Simulation summary

According to DFT-LDA, Cs2NaYCl6 in Fm-3m has a calculated E_g (direct) of 4.928 eV. At the DFT (r2SCAN) level, O₆TiZr₂ in Immm shows a calculated E_g (direct) of 2.433 eV. At the HSE06@PBE level, ordered Ge₀.₇₅Si₀.₂₅O₂ in R-3 (+2.4% biaxial strain in the (0001) plane, other dimensions held) shows a calculated E_g (direct) of 2.636 eV. At the GW (G0W0@PBE) level, BGaP₂ in P3m1 (+2% uniaxial strain along [0001]) shows a calculated E_g (direct) of 1.801 eV. At the rev-vdW-DF2 level, BiO₆Pb₂Ta in Pmm2 shows a calculated E_g (direct) of 1.606 eV. According to rVV10, CsF in Fm-3m (on the lattice of TlF) has a calculated E_g (direct) of 5.088 eV. At the HSE06@PBE level, Al8P7As in R3 (on the lattice of Ga8P7As) shows a calculated E_g (direct) of 1.618 eV. At the GW (G0W0@PBE) level, tetragonal BaTiO3 in P4mm (+2% uniaxial strain along [100], other dimensions held) shows a calculated E_g (direct) of 3.761 eV. Experiment gives unstrained BaTiO3 (tetragonal, P4mm) a smallest direct gap of 3.05 eV (single crystal, 298 K, from k^2 extrapolation, optical absorption edge). According to PBE0, GaN₄Sc₂Y in Pmmm has a calculated E_g (direct) of 2.353 eV. At the hybrid DFT (HSE06) level, ordered Hf₀.₅Zr₀.₅O₂ in P-4m2 shows a calculated E_g (direct) of 6.088 eV. At the DFT (PBE) level, ordered Mo₀.₅W₀.₅O₃ in P4mm shows a calculated E_g (direct) of 0.165 eV. According to DFT-LDA, TiGeSi2O8 in Immm (+1% biaxial strain in the (100) plane) has a calculated E_g (direct) of 1.510 eV. According to HSE06@PBE, rutile HfO₂ (+1.2% biaxial strain in the (001) plane) has a calculated E_g (direct) of 5.656 eV. Measurements on unstrained HfO2 (monoclinic, P21/c) find a smallest direct gap of 5.61 eV (powder, 300 K, diffuse reflectance). At the hybrid DFT (HSE06) level, MgPb₂S₂Se in Imm2 (+1.5% biaxial strain in the (100) plane) shows a calculated E_g (direct) of 1.710 eV. At the GW (G0W0@PBE) level, beta-CSi shows a calculated E_g (direct) of 5.606 eV. As measured, it has a smallest direct gap of 6.0 eV (cubic, 300 K). At the PBE+D3(BJ) level, ordered Mg₀.₅Zn₀.₅F₂ in Cmmm (+1.5% shear strain between [010] and [001]) shows a calculated E_g (direct) of 4.893 eV. At the HSE06@PBE level, GeHfO₈Si₂ in C2 shows a calculated E_g (direct) of 6.480 eV. At the DFT (PBE) level, HfMgO₆PbZr in I-4 shows a calculated E_g (direct) of 3.173 eV. According to PBEsol+D3(BJ), CsF₆RbSn in P3m1 (+2% biaxial strain in the (10-10) plane) has a calculated E_g (direct) of 5.411 eV. At the hybrid DFT (HSE06) level, TlPbI3 in Pm-3m (at 2 GPa) shows a calculated E_g (direct) of 1.627 eV. As measured, TlPbI3 (Cmcm) at ambient pressure has a band gap of 2.3 eV. At the revPBE level, Li8ZrO6 in R-3 shows a calculated E_g (direct) of 5.289 eV. At the GW (G0W0@PBEsol) level, epsilon-FeSi (-1.6% uniaxial strain along [111]) (remark: doubtful: the gap is so narrow that the bands may be crossed or inverted) shows a calculated E_g (direct) of 0.151 eV. In the lab, unstrained FeSi (cubic FeSi (B20), P213) shows a smallest direct gap of 0.07 eV (single crystal, 7 K, spectroscopic ellipsometry). According to hybrid DFT (HSE06), ScGa2AlO6 in R3 has a calculated E_g (direct) of 5.578 eV. According to PBE0, 3R delafossite CuO₂Y (+0.5% uniaxial strain along [0001]) has a calculated E_g (direct) of 4.993 eV. At the hybrid DFT (HSE06) level, As₃GaIn₂ in I-4m2 shows a calculated E_g (direct) of 0.626 eV. According to hybrid DFT (HSE06), BaOSeSr in P4/mmm (at 6 GPa) has a calculated E_g (direct) of 2.844 eV. At the HSE06@PBE level, α-F₂Pb (-1% biaxial strain in the (010) plane) shows a calculated E_g (direct) of 5.778 eV. Measurements on unstrained F2Pb (cubic, Fm-3m) find a band gap of 5.0 eV. According to PBE0@PBE, InO₄P in Pnma (+2.4% uniaxial strain along [010]) has a calculated E_g (direct) of 5.651 eV. At the DFT (r2SCAN) level, In2AlN3 in I-4m2 shows a calculated E_g (direct) of 0.869 eV. At the DFT-LDA level, BAl3N4 in P3m1 shows a calculated E_g (direct) of 4.428 eV. At the RPBE level, Ba₂LaNbO₆ in Fm-3m shows a calculated E_g (direct) of 2.969 eV. At the PBE0 level, Ge₂O₆Ti in C2 (+0.75% biaxial strain in the (001) plane) shows a calculated E_g (direct) of 6.861 eV.